When InAlCdSe4 in I-4 is calculated with PET-OMAD-S (machine-learned potential), the volume is 26 A^3/atom.
We ran GGA-PBEsol on NbTa2C3 in I4/mmm and found that its volume is 11 A^3/atom.
We ran GGA-PBEsol on L10 AuCu in P4/mmm (at 9 GPa) and found that its volume is 14 A^3/atom. As measured, AuCu (P4/mmm) at ambient pressure has a volume of 14.39 Å³/atom (diffraction).
We ran MACE-MPA-0 (machine-learned potential) on NaNCO in R3m ((0001) biaxial strain, ε = +2.4%) and found that its volume is 16 A^3/atom. Experimentally, unstrained NaNCO (R3m) has a volume of 13.93 Å³/atom (diffraction).
When Al2PSb in P-4m2 (uniaxially strained by +1% along [100]) is calculated with GGA-PBEsol, the volume is 25 A^3/atom.
When TaRuSb in F-43m is calculated with TPSS, the volume is 19 A^3/atom.
We ran r²SCAN+rVV10 on graphite (carbon) in P63/mmc and found that its volume is 9 A^3/atom. Experimentally, it has a volume of 8.82 Å³/atom (diffraction).
We ran r²SCAN on In2Au in Fm-3m (uniaxially strained by +2% along [110]) and found that its volume is 24 A^3/atom. In the lab, unstrained In2Au (Fm-3m) shows a volume of 22.91 Å³/atom (diffraction).
When Al2InPAs2 in I-4m2 ((001) biaxial strain, ε = -0.75%) is calculated with DFT-LDA, the volume is 23 A^3/atom.
When vacancy-ordered double perovskite cesium hexabromostannate(IV) is calculated with GGA-PBEsol, the volume is 35 A^3/atom.
We ran DFT-LDA on LaKO2 in R-3m and found that its volume is 18 A^3/atom. In experiments on it, the volume is 18.49 Å³/atom (diffraction).
When zinc-blende ZnS in F-43m is calculated with PET-OMat-S (machine-learned potential), the volume is 20 A^3/atom. As measured, it has a volume of 19.09 Å³/atom (diffraction).
We ran GGA-PBEsol on rock-salt LiCl in Fm-3m and found that its volume is 16 A^3/atom. Measurements on it find a volume of 17.00 Å³/atom (diffraction).
When rock-salt cadmium(II) selenide is calculated with GGA-PBE, the volume is 24 A^3/atom. In the lab, CdSe (P63mc) shows a volume of 28.05 Å³/atom (diffraction).
We ran GGA-PBEsol on AlCuCoTi in P4mm and found that its volume is 13 A^3/atom.
When Na7LiS4 in P-43m is calculated with DFT-LDA, the volume is 21 A^3/atom.